Task: estimate the PBE result for Nb5Ge3 (I4/mcm).
Answer: net spin moment 0.0 μB per atom

Q: What does LAK give for intermetallic CoPt$_3$ (#221)?
A: The net spin moment is 0.9 μB per atom.
When it is measured, the saturation moment per atom is 0.7 μB.

Task: estimate the HSE06 result for rock-salt europium monoselenide.
Answer: total (electronic + ionic) dielectric constant 13
In the lab, it shows a static permittivity of 9.4.

Q: What does vdW-DF2 give for intermetallic WAl$_4$ (#8)?
A: The net spin moment is 0.0 μB per atom.

Q: What does vdW-DF2 give for half-Heusler CoHfSb?
A: The calculated E$_g$^dir is 1.61 eV.

Task: estimate the PBE+D3 result for grossular (Al$_2$Ca$_3$O$_{12}$Si$_3$).
Answer: volume per atom 10 Å³/atom
When it is measured, the volume is 9.77 Å³/atom (100 K, diffraction).

Q: What does an optimally tuned hybrid with spin-orbit coupling give for γ-trigermanium tetranitride (#227) (structure relaxed at the r²SCAN level)?
A: The calculated E$_g$^dir is 3.57 eV.

Task: estimate the HSE06+D3 result for cubic BaZrO3 (Pm-3m) (remark: of the electrons alone, at long wavelengths).
Answer: refractive index 2.06 and birefringence 0.000